Computed values

* MgClF (P4/nmm): DFT-r2SCAN volume 15.4 Å³/atom
* NiRhOF$_7$ (C2/m): r2SCAN+U volume 13.4 Å³/atom
* spinel NiFe2O4 (Fd-3m): r2SCAN+U volume 10.8 Å³/atom
* Ti$_3$PtB$_4$ (P-6m2): DFT-PBE volume 10.5 Å³/atom
* marcasite LiO$_2$: DFT-r2SCAN volume 9.0 Å³/atom [experiment: volume = 9.61 Å³/atom (diffraction)]
* ordered Ba$_{0.5}$Sr$_{0.5}$I$_2$ (P2$_1$/m): HSEsol volume 44.6 Å³/atom
* Na$_2$CoF$_4$ (Pbam): r2SCAN+U volume 12.0 Å³/atom
* TlYZrS$_6$ (C2/m): r2SCAN+rVV10 volume 23.0 Å³/atom
* SiPN$_3$ (Cc): DFT-HSE06 volume 11.2 Å³/atom
* VSe (P63/mmc), no spin: r2SCAN+rVV10 volume 15.4 Å³/atom [experiment: VSe (P63/mmc): volume = 16.59 Å³/atom (diffraction)]
* Mn$_5$Ni$_2$Zn$_2$Ga (C2/m): DFT-r2SCAN volume 13.5 Å³/atom
* AgGaTe2 (P-4m2): r2SCAN+rVV10 volume 30.2 Å³/atom [experiment: AgGaTe2 (I-42d): volume = 29.51 Å³/atom (diffraction)]
* Mn$_5$S$_6$ (C2/m): DFT-r2SCAN volume 17.8 Å³/atom
* K2TaCl6 (Fm-3m): DFT-PBE volume 28.8 Å³/atom [experiment: volume = 27.72 Å³/atom (293 K, diffraction)]
* FeRhReO$_6$ (P-42$_1$m): r2SCAN+rVV10 volume 10.5 Å³/atom
* RbNaIrO$_4$ (C2/c): r2SCAN+rVV10 volume 15.3 Å³/atom
* Tl$_2$HgSiSe$_4$ (I-42m): HSEsol volume 26.3 Å³/atom
* RbGdTe$_2$ (R-3m): DFT-PBE volume 38.8 Å³/atom
* Ge9As2Te9 (Cm): r2SCAN+rVV10 volume 26.6 Å³/atom
* MnTiO3 (Pnma): r2SCAN+U volume 10.4 Å³/atom [experiment: MnTiO3 (R-3): volume = 10.89 Å³/atom (diffraction)]
* La$_2$InGa$_2$ (Pmmm): DFT-r2SCAN volume 26.9 Å³/atom
* IrPS (P2$_1$3): DFT-r2SCAN volume 15.2 Å³/atom
* Y2Hf2O7 (Cc): DFT-r2SCAN volume 13.0 Å³/atom
* PbMnI4 (R-3m): r2SCAN+rVV10 volume 37.6 Å³/atom